{"formula": "chalcopyrite AgInTe2", "case": "biaxially strained by -0.8% in the (100) plane", "observed": "unstrained AgInTe2 (I-42d): band gap = 0.95 eV (300 K, thermal gap)", "xc": "GW (G0W0@HSE06)", "calculated VBM–CBM gap [eV]": 1.10}
{"formula": "Sr2Ni2Si5Ge", "sg": "Amm2", "xc": "r²SCAN", "average volume per atom [Å^3/atom]": 17.3}
{"formula": "MgHg3S2Te2", "sg": "Pm", "case": "biaxially strained by +0.8% in the (001) plane", "xc": "r²SCAN", "remark": "doubtful: the gap is so narrow that the bands may be crossed or inverted", "calculated VBM–CBM gap [eV]": 0.06}
{"formula": "Rh2AgIn3", "sg": "P4/mmm", "xc": "AM05", "E_f [eV/atom]": -0.26}
{"formula": "CeZrPd2Sb2", "sg": "C2/m", "case": "-1.5% uniaxial strain along [11-20]", "xc": "HSE06", "calculated VBM–CBM gap [eV]": 0.00}
{"formula": "Ti4TaCo3", "sg": "P4/mmm", "xc": "r²SCAN", "mass density [g/cm³]": 8.137, "avg. NN distance rNN [Å]": 2.595, "lattice parameter a [Å]": 2.994, "unit-cell edge length c [Å]": 12.50, "⟨d⟩ from the Co site to its 12 NNs [Å]": 2.691}
{"formula": "α-quartz GeO2", "sg": "P3121", "case": "biaxially strained by +3% in the (0001) plane, cell otherwise fixed", "observed": "unstrained GeO2 (P3121): highest zone-centre phonon = 960 cm⁻¹ (Raman)", "xc": "r²SCAN+D3(BJ)", "remark": "without LO-TO splitting", "highest-frequency Γ mode without LO–TO splitting [1/cm]": 948}
{"formula": "Hf3TiZr4N2", "sg": "Fmmm", "xc": "PET-MAD-S 1.6 (machine-learned potential)", "E_f [eV/atom]": -0.74}
{"formula": "NaLi3Be2Te3S", "sg": "Cm", "xc": "r²SCAN", "average electron effective mass [mₑ]": 0.75}
{"formula": "LaLu3S4F4", "sg": "Imm2", "xc": "r²SCAN+D4", "average electron effective mass [mₑ]": 0.43}
{"formula": "PbSn4S5", "sg": "R-3m", "xc": "PBEsol", "remark": "without LO-TO splitting", "highest-frequency Γ mode without LO–TO splitting [1/cm]": 230}
{"formula": "Mg5Ni", "sg": "P4/mmm", "xc": "PBEsol+DMFT", "largest long-lived d-shell local moment in the paramagnetic state [Bohr magnetons]": 0.055, "maximum instantaneous local moment of a d shell [Bohr magnetons]": 0.826, "m*/m_band": 1.074}
{"formula": "La2IrTe", "sg": "R-3m", "xc": "HSE03", "Debye temperature ΘD from the average sound velocity [K]": 205.6}
{"formula": "AgMg2GaS4", "sg": "I-42m", "xc": "optB88-vdW", "calculated min. direct gap [eV]": 2.147}
{"formula": "PbSnSSe", "sg": "P2/m", "case": "uniaxial strain ∥ [100]: -1.5%", "xc": "PET-OMat-S (machine-learned potential)", "total energy per atom referenced to zero strain [meV/atom]": 0.827, "longitudinal stress in uniaxial tension (+) or compression (−) [GPa]": -0.634}
{"formula": "BeZn3S2Se2", "sg": "R3m", "xc": "PET-OMAD-S (machine-learned potential)", "G_VRH [GPa]": 34.85, "Young's modulus E in the Hill approximation [GPa]": 90.02, "elastic stiffness coefficient c11 [GPa]": 123.7, "elastic stiffness coefficient c12 [GPa]": 47.76, "elastic stiffness coefficient c13 [GPa]": 40.79, "elastic stiffness coefficient c33 [GPa]": 141.8}
{"formula": "Cs2Rb6Te3Se", "sg": "Fmm2", "xc": "SevenNet-0 (machine-learned potential)", "B0 [GPa]": 11}
{"formula": "HfTiO4", "sg": "I41md", "observed": "HfTiO4 (phase not stated): static permittivity = 34.6 (ceramic, furnace-cooled (low) form)", "xc": "r²SCAN", "remark": "doubtful: two programs disagree under PBEsol", "ε(0)": 299.9}
{"formula": "tetradymite-type Bi2Te2Se", "sg": "R-3m", "case": "-3% uniaxial strain along [1-100]", "xc": "PET-OMat-S+D3(BJ) (machine-learned potential)", "average volume per atom [Å^3/atom]": 31.5}
{"formula": "Tl2PdClBr3", "sg": "Amm2", "xc": "SCAN+rVV10", "directional harmonic mean hole mass ⟨1/mh*⟩⁻¹ [mₑ]": 0.491}
{"formula": "LuGeNO2", "sg": "Imma", "xc": "r²SCAN", "E_f [eV/atom]": -1.93}
{"formula": "Y2PdTe", "sg": "R-3m", "xc": "HSE06", "DOS within ~0.2 eV of EF [states/eV per atom]": 0.520, "average vF [10⁵ m/s]": 3.871}
{"formula": "ZrNiCuAl", "sg": "P-6m2", "xc": "r²SCAN", "room-temperature resistivity [micro-ohm cm]": 50.0}
{"formula": "Li2HgTe2", "sg": "I4/mmm", "xc": "HSE06", "average volume per atom [Å^3/atom]": 30.5}
{"formula": "La3Cd2", "sg": "I4/mmm", "xc": "PBEsol", "B0 [GPa]": 32}
{"formula": "K2PtBr4", "sg": "P4/mmm", "case": "with the lattice vectors of K2PtCl4", "xc": "PBEsol", "calculated min. direct gap [eV]": 1.235}
{"formula": "Li4OBr2", "sg": "I4/mmm", "xc": "LDA", "E_f [eV/atom]": -1.93}
{"formula": "La2RuCuC", "sg": "P4/mmm", "xc": "SevenNet-0 (machine-learned potential)", "average volume per atom [Å^3/atom]": 21.9}
{"formula": "Lu2PtAg", "sg": "P4/mmm", "xc": "PET-OMat-S (machine-learned potential)", "G_VRH [GPa]": 35.62, "Young's modulus E in the Hill approximation [GPa]": 94.06, "elastic stiffness coefficient c11 [GPa]": 127.6, "elastic stiffness coefficient c12 [GPa]": 73.24, "elastic stiffness coefficient c13 [GPa]": 63.56, "elastic stiffness coefficient c33 [GPa]": 130.1}
{"formula": "Sr4H5F3", "sg": "P-43m", "xc": "LDA", "directional harmonic mean hole mass ⟨1/mh*⟩⁻¹ [mₑ]": 0.870, "G_VRH [GPa]": 32.08, "Young's modulus E in the Hill approximation [GPa]": 80.83, "highest Gamma-point phonon wavenumber of the calculated cell [1/cm]": 978.6, "enthalpy of mixing ΔH_mix from the Fm-3m end members SrF2 and SrH2 [meV/atom]": 0.391, "Poisson's ratio νH in the Hill approximation": 0.260}
{"formula": "TiPd2Sn", "sg": "I4/mmm", "xc": "HSE06", "calculated VBM–CBM gap [eV]": 0.00}
{"formula": "TiV2Mn", "sg": "Immm", "xc": "r²SCAN+rVV10", "DOS within ~0.4 eV of EF [states/eV per atom]": 0.969}